formula, symmetry, system, theory, remark, result, measured
SnGe7Si2, R3m, -, PET-MAD-S 1.6 (machine-learned potential), -, formation energy 0.05 eV/atom, -
ordered W0.75Mo0.25Se1.5Te0.5, Pm, "-2.4% biaxial strain in the (001) plane, other dimensions held", PBE, doubtful, average electron effective mass 0.40 m₀, -
Ta2W2C3N, Fmm2, -1.5% biaxial strain in the (001) plane, PBE, -, d_max from N to its first coordination shell 2.227 Å; strain component in the direction normal to (001) 0.940 %, -
MnS, F-43m, at 2 GPa, MACE-MPA-0 (machine-learned potential), -, V/N 21.3 Å3/atom, MnS (F-43m) at ambient pressure: volume = 21.95 Å³/atom (diffraction)
ordered Ga0.5Al0.5P0.5Sb0.5, Pmm2, on the lattice of GaAlAsSb, PBE, -, "mean nearest-neighbour (NN) spacing 2.545 Å; ⟨dNN⟩ (P site, 4-fold coordination) 2.504 Å", -
MgCu2TiO4, C2/m, "+3% biaxial strain in the (100) plane, other dimensions held", PBE, -, mean nearest-neighbour (NN) spacing 1.908 Å; minimum first-shell distance around O 1.859 Å; d_max from O to its first coordination shell 2.198 Å, -
ordered Ge0.625Si0.375, P3m1, -, PBEsol, doubtful: the gap is so narrow that the bands may be crossed or inverted, theoretical minimum direct band gap 0.281 eV, -
Sr2ZrTiO6, P4/mmm, -, RPBE, -, formation energy -3.22 eV/atom, -
RbTlBi2O4, C2, -, SevenNet-0+D3(BJ) (machine-learned potential), -, formation energy -1.24 eV/atom, -
Ca2TiSnO6, P4mm, -, PBEsol, without LO-TO splitting, top zone-centre optical mode 798 cm⁻¹, -
YScInN3, Imm2, -, LDA, -, lattice constant a 3.286 Å; b 4.657 Å; lattice parameter c 9.746 Å; theoretical density 6.474 g cm⁻³; mean nearest-neighbour (NN) spacing 2.268 Å, -
Fe, Fm-3m, -, MEAM (force field), -, polycrystalline longitudinal sound velocity 5.399 km s⁻¹; shear sound speed (polycrystalline) 2.334 km s⁻¹; elastic Debye temperature θD 345.0 K, "Fe (Im-3m): transverse speed of sound = 3200 m/s, Debye temperature = 470 K (compiled low-temperature limit); Fe (phase not stated): longitudinal speed of sound = 5.95 km/s (polycrystal, 293 K, isotropic, unbounded solid)"
YGaN2, R-3m, -, HSE06@PBE, -, theoretical E_gap 2.73 eV, -
CrMoO6, P4/mmm, at 2.5 GPa, PBEsol, doubtful, "lattice constant a 3.693 Å; lattice parameter c 7.326 Å; theoretical density 4.053 g cm⁻³; mean nearest-neighbour (NN) spacing 1.820 Å; ⟨dNN⟩ (Cr site, 6-fold coordination) 1.823 Å", -
rhodochrosite (MnCO3), -, "-1.5% biaxial strain in the (10-10) plane, other dimensions held", PBE, -, average electron effective mass 1.51 m₀, -
rutile VO2, P42/mnm, -, PBEsol, -, total density of states (TDOS) at EF 0.479 states/eV per atom; spin polarisation near the Fermi level 87.14 %; maximum site-projected spin moment 1.015 Bohr magnetons, -
1T-SnSSe, -, -, HSE06, -, theoretical minimum direct band gap 1.842 eV, -
ordered Cs0.5Rb0.5Au, P4/mmm, -, PET-OMat-S (machine-learned potential), -, Hill-averaged shear modulus GH 6.85 GPa; VRH-averaged elastic modulus E 17.06 GPa; C11 21.18 GPa; C12 6.22 GPa; C13 6.51 GPa; C33 19.90 GPa, -
CuBiH4, Cmmm, at 3 GPa, PBE+D3(BJ), -, lattice constant a 6.053 Å; theoretical density 7.417 g cm⁻³; d_max from H to its first coordination shell 2.122 Å, -
Ru2Co3Ni5, P-6m2, -, PBE, -, V/N 11.6 Å3/atom, -
PdNi, Pmmn, -, EAM (force field), without LO-TO splitting, top zone-centre optical mode 254 cm⁻¹, -
LaY3O6, R3, -1% biaxial strain in the (0001) plane, PBEsol, -, lattice constant a 5.799 Å; lattice parameter c 15.19 Å; theoretical density 5.648 g cm⁻³; mean nearest-neighbour (NN) spacing 2.226 Å; minimum first-shell distance around O 2.205 Å; d_max from O to its first coordination shell 2.535 Å, -
CrI2, P21, +4.5% biaxial strain in the (010) plane, HSE06, -, maximum site-projected spin moment 3.834 Bohr magnetons, "unstrained CrI2 (Cmc21): ordered moment = 2.95 μB (for Cr, 8 K, time-of-flight neutron powder diffraction)"
ordered Na0.5Li0.5TaO3, R32, +1.5% uniaxial strain along [1-100], PBE, -, V/N 11.7 Å3/atom, -